Calculated properties

Ga2Se3 (#166) was studied in LDA, where its enthalpy of formation equals -0.45 eV/atom. Measurements on Ga2Se3 (phase not stated) find a formation enthalpy of -406 kJ/mol (298 K, emf cell).
Sn2CdZnO4 (P4/mmm) was studied in SevenNet-0 (machine-learned potential), where its enthalpy of formation equals -0.88 eV/atom.
Within PBE+D3, KNaAgI3 (#25) is found to have an enthalpy of formation of -1.19 eV/atom.
Within MACE-MPA-0 (machine-learned potential), CuZr2 (#139) is found to have an enthalpy of formation of -0.14 eV/atom. In experiments on CuZr2 (I4/mmm), the formation enthalpy is -32.85 kJ/mol (high-temperature calorimetry).